Computed values

| crystal | space group | system | method | result | lab value |
|---|---|---|---|---|---|
| intermetallic WRu2Ni | P4/mmm, no. 123 | -1% [001] uniaxial strain | DFT-PBEsol | lowest ω_opt(Γ) (< 0 if imaginary) 121.8 cm⁻¹ | - |
| vanadium oxide VO | P4/nmm, no. 129 | shear strain of +1.5% between the [100] and [001] directions | DFT-PBEsol | lowest ω_opt(Γ) (< 0 if imaginary) 176.1 cm⁻¹ | - |
| intermetallic CoCu2In2 | P3m1, no. 156 | at 16 GPa | PET-OMat-S (machine-learned potential) | lowest ω_opt(Γ) (< 0 if imaginary) 121.0 cm⁻¹ | - |
| Cs2AuBr | P4/mmm | - | DFT (r2SCAN) | lowest ω_opt(Γ) (< 0 if imaginary) 42.17 cm⁻¹ | - |
| Ti2N2O | I4/mmm, no. 139 | - | SevenNet-0+D3(BJ) (machine-learned potential) | lowest ω_opt(Γ) (< 0 if imaginary) 158.2 cm⁻¹ | - |
| BaCu2SiSe2Te2 | C2, no. 5 | - | hybrid DFT (HSE06) | lowest ω_opt(Γ) (< 0 if imaginary) 38.19 cm⁻¹ | - |
| intermetallic HfTaAl2 | Cmmm, no. 65 | cell parameters taken from TiTaAl2 | hybrid DFT (HSE06) | lowest ω_opt(Γ) (< 0 if imaginary) 82.07 cm⁻¹ | - |
| lithium sodium gold oxide Li2NaAuO | P4/mmm, no. 123 | - | SOGGA11 | lowest ω_opt(Γ) (< 0 if imaginary) -31.86 cm⁻¹ | - |
| beta-Si3N4 | P6_3/m, no. 176 | (0001) biaxial strain, ε = +1% | DFT (r2SCAN) | lowest ω_opt(Γ) (< 0 if imaginary) 191.0 cm⁻¹; average lattice thermal conductivity at room temperature 202.8 W m⁻¹ K⁻¹; phonon thermal conductivity perpendicular to the c-axis at room temperature 143.7 W m⁻¹ K⁻¹; lattice thermal conductivity κ_L along c at room temperature 321.1 W m⁻¹ K⁻¹; isotropic average of the lattice thermal conductivity tensor at room temperature in the absence of isotopic disorder 213.6 W m⁻¹ K⁻¹ | unstrained Si3N4 (P63/m): thermal conductivity = 30 W/(m K) (ceramic, hot-pressed with sintering aids), thermal conductivity = 69 W/(m K) (in the basal plane, 300 K); unstrained Si3N4 (β, P63/m): thermal conductivity = 180 W/(m K) (along c, individual grain in sintered ceramic, thermoreflectance microscopy) |
| PtB | I4/mmm | - | hybrid DFT (HSE06) | lowest ω_opt(Γ) (< 0 if imaginary) 118.1 cm⁻¹ | - |
| magnesium telluride MgTe | R3m, no. 160 | (0001) biaxial strain, ε = -1% | DFT-PBEsol | lowest ω_opt(Γ) (< 0 if imaginary) 32.08 cm⁻¹; average lattice thermal conductivity at room temperature 7.071 W m⁻¹ K⁻¹; phonon thermal conductivity perpendicular to the c-axis at room temperature 6.971 W m⁻¹ K⁻¹; lattice thermal conductivity κ_L along c at room temperature 7.271 W m⁻¹ K⁻¹; isotropic average of the lattice thermal conductivity tensor at room temperature in the absence of isotopic disorder 7.258 W m⁻¹ K⁻¹ | - |
| sodium radium phosphide Na4RaP2 | R-3m, no. 166 | -1% [1-100] uniaxial strain | DFT (r2SCAN) | lowest ω_opt(Γ) (< 0 if imaginary) 56.58 cm⁻¹ | - |